Calculated properties

With PET-OMat-S (machine-learned potential), we obtain for Li3SbTe4 in Pm-3m (remark: without LO-TO splitting) a highest phonon wavenumber at q = 0 (without LO–TO splitting) of 265 cm-1.
Calculations on CHfN2Ta2 in #156 with DFT-r2SCAN yield a near-Fermi-level density of states (DOS, window half-width ≈ 0.2 eV) of 0.361 states/eV per atom.
With DFT-r2SCAN, we obtain for Al3Cu3Ru4 in #12 (biaxially strained by +3% in the (001) plane) a volume of 13.2 Å³ per atom.
With rigid-ion Morse (force field), we obtain for GeO4Ti in #65 (biaxially strained by +2% in the (100) plane) a strain energy of 12.62 meV/atom and a direction-averaged in-plane stress σ_ip (positive for tension) of 9.808 GPa.
With DFT-PBEsol, we obtain for GeSi4 in R3m (+2.25% shear strain between [11-20] and [1-100]) a mean nearest-neighbor separation of 2.356 Å, a minimum distance from Ge to its nearest neighbors of 2.373 Å and a maximum distance from Ge to its first-shell neighbors of 2.401 Å.
With DFT-PBE, we obtain for B2N3Sc in #8 (biaxially strained by +1.5% in the (001) plane) a volume of 9.0 Å³ per atom.
Calculations on AlB5N6 in #155 (biaxially strained by +2% in the (0001) plane) with GFN1-xTB (tight binding) yield a volume of 10.5 Å³ per atom.
With CHGNet 0.3.0 (machine-learned potential), we obtain for B2 RuSc ((001) biaxial strain, ε_∥ = +1.5%, ε_⊥ = 0) (remark: without LO-TO splitting) a highest phonon wavenumber at q = 0 (without LO–TO splitting) of 55 cm-1.
With DFT-PBEsol, we obtain for CGeSn2 in #115 (4 GPa) a volume of 20.7 Å³ per atom.
With DFT (LDA), we obtain for O6PbSnZr2 in #25 a volume of 14.0 Å³ per atom.
With DFT-PBE, we obtain for FeNiO4Zn in #74 (biaxially strained by -1% in the (100) plane) a near-Fermi-level density of states (DOS, window half-width ≈ 0.4 eV) of 0.449 states/eV per atom, a largest single-site spin moment (m_max) of 1.281 Bohr magnetons, a strain energy of 1.726 meV/atom and a direction-averaged in-plane stress σ_ip (positive for tension) of -2.683 GPa.
Calculations on ε-FeSi in P213 (+2% biaxial strain in the (111) plane) with DFT (LDA) yield a volume of 10.8 Å³ per atom.
With HSE06@PBE, we obtain for As2Cd2Sr in #164 (biaxially strained by +1.2% in the (0001) plane) a calculated E_g of 0.83 eV.
With PET-OMAD-S (machine-learned potential), we obtain for γ-TiH in P42/mmc (+3% biaxial strain in the (001) plane) a lowest q = 0 optical phonon frequency ν_opt (minus sign if imaginary) of 220.6 cm-1.
With DFT-HSE06, we obtain for GeHfO4 in #115 a calculated minimum direct energy gap of 2.510 eV.
Calculations on Fe2O6PbZr in #123 (6 GPa) with DFT-PBEsol yield a length of lattice vector a of 3.669 Å, a cell parameter along the c axis of 7.464 Å, a mass density of 8.363 g/cm^3, a mean nearest-neighbor separation of 1.989 Å and a mean bond length between the Zr site and its 12 nearest neighbours of 2.458 Å.
Calculations on Ti2SiGe in P-6m2 (-0.8% biaxial strain in the (0001) plane) with optB88-vdW (remark: doubtful) yield a near-Fermi-level density of states (DOS, window half-width ≈ 0.2 eV) of 0.436 states/eV per atom.
With DFT-HSE06, we obtain for 4H-CSi (6 GPa) a calculated minimum direct energy gap of 4.442 eV. In the lab, CSi (3C, F-43m) at ambient pressure shows a smallest direct gap of 6.0 eV (298 K).
With PET-OMat-S (machine-learned potential), we obtain for C14 Mn2Sc in #194 a volume of 14.0 Å³ per atom.
Calculations on ordered AlSe0.5S0.5 in #160 (biaxially strained by +2.4% in the (0001) plane) with PBE0 yield a calculated minimum direct energy gap of 3.401 eV.
With GFN1-xTB (tight binding), we obtain for β-Ga2O3 in #12 ((010) biaxial strain, ε_∥ = +1.5%, ε_⊥ = 0) a strain energy of 4.331 meV/atom and a direction-averaged in-plane stress σ_ip (positive for tension) of 3.976 GPa.
With SCAN, we obtain for gray antimony (Sb) (-1.2% uniaxial deformation along [0001]) a volume of 29.9 Å³ per atom. In the lab, unstrained Sb (R-3m) shows a volume of 30.14 Å³/atom (diffraction).
With DFT-PBEsol, we obtain for Ga2InLuO6 in #146 an E_f of -2.31 eV atom⁻¹.
With rev-vdW-DF2, we obtain for GeSb2Sc2Se7 in #164 (biaxially strained by -0.75% in the (0001) plane) a strain energy of 0.930 meV/atom and a direction-averaged in-plane stress σ_ip (positive for tension) of -0.761 GPa.
With MACE-MPA-0 (machine-learned potential), we obtain for ordered MgS0.5Se0.5 in #115 a bulk modulus K of 52 GPa.
Calculations on As3Ga6PSb2 in #25 with DFT-PBE (remark: doubtful: it includes the strain energy of another functional's geometry) yield an E_f of -0.24 eV atom⁻¹.
With DFT-PBEsol, we obtain for FeMnO6Sr2 in #123 (biaxially strained by +1.6% in the (100) plane) a magnetic moment of 0.68 μB per atom.
With DFT-PBE, we obtain for CdNSbTi in #156 (using the HgTiNSb cell parameters) a mean nearest-neighbor separation of 2.187 Å and a mean bond length between the Cd site and its 8 nearest neighbours of 2.894 Å.
With DFT-r2SCAN, we obtain for LaCeRu2Sn2 in P-6m2 a near-Fermi-level density of states (DOS, window half-width ≈ 0.4 eV) of 0.989 states/eV per atom.
With DFT-PBE, we obtain for Pt in #225 (biaxially strained by -1% in the (001) plane) a volume of 15.5 Å³ per atom. In the lab, unstrained Pt (Fm-3m) shows a volume of 15.09 Å³/atom (diffraction).
Calculations on ordered W0.5Mo0.5S1.75Se0.25 in #156 (biaxially strained by -1% in the (0001) plane) with GFN1-xTB (tight binding) (remark: doubtful: it relaxed to a cell whose proportions differ from the given one's by over 8%) yield a directionally averaged hole effective mass (harmonic mean) of 0.888 m₀, a strain energy of 2.299 meV/atom and a direction-averaged in-plane stress σ_ip (positive for tension) of -2.152 GPa.
Calculations on Ge9Si2Sn in #156 (biaxially strained by -2.4% in the (0001) plane) with DFT-PBEsol yield a length of lattice vector a of 3.924 Å, a cell parameter along the c axis of 20.22 Å, a mass density of 5.103 g/cm^3, a mean nearest-neighbor separation of 2.428 Å, a minimum distance from Ge to its nearest neighbors of 2.401 Å and a maximum distance from Ge to its first-shell neighbors of 2.636 Å.